PdGa2 in No. 225 by r2SCAN meta-GGA -> bulk modulus B 111 GPa
KPtBi in No. 11, non-spin-polarized by r2SCAN meta-GGA -> V/N 31 A^3/atom
Cs4Te in No. 221 by DFT (PBE) -> magnetic moment 0.0 μ_B/atom
Ac2CuNiO6 in No. 225 by r2SCAN meta-GGA -> maximum local magnetic moment 0.70 μ_B, Js 0.10 T, spin polarization ratio at the Fermi energy (absolute value) 59 %
Tl2Y2SnS5 in No. 160 by LAK -> calculated smallest vertical gap minus band gap with the Lebeda–Aschebrock–Kümmel (LAK) functional 0.70 eV
Lu2HfO5 in No. 63 by r2SCAN meta-GGA -> bulk modulus B 163 GPa
BiAsTeSe2 in No. 14 by HSE06 hybrid DFT -> calculated electronic band gap 1.4 eV
cubic rubidium lead tribromide by r2SCAN meta-GGA -> E_form -1.4 eV/atom
bismuth nickelate (BiNiO3) in No. 14 by r2SCAN+rVV10 -> maximum local magnetic moment 1.36 μ_B, Js 0.21 T, spin polarization ratio at the Fermi energy (absolute value) 24 %, energy by which FM order is favored over the best competing order 5 meV per magnetic atom; vs measured: BiNiO3 (P-1): ordered moment = 1.76 μB (for Ni, 5 K, neutron powder diffraction)
Li7PaO6 in No. 146 by r2SCAN+rVV10 -> magnetic moment 0.0 μ_B/atom
TiMo2Al in No. 225 by r2SCAN meta-GGA -> magnetic moment 0.2 μ_B/atom
LaSn in No. 139 by DFT (PBE) -> magnetic moment 0.0 μ_B/atom
CsAg2F7 in No. 15 by r2SCAN meta-GGA -> calculated electronic band gap 1.8 eV
NaCu6Sn2 in P4/mmm by r2SCAN meta-GGA -> E_form 0.0 eV/atom
Sc3Zr in No. 221 by DFT (PBE) -> E_form 0.0 eV/atom
T-La2CuO4 in I4/mmm, double counting: following, kelvin: 600 by PBEsol+DMFT at 600 K, paramagnetic -> largest persistent on-site moment along one axis in the paramagnetic DMFT solution 0.8 μ_B, max. local √⟨m_z²⟩ (DMFT) 0.92 μ_B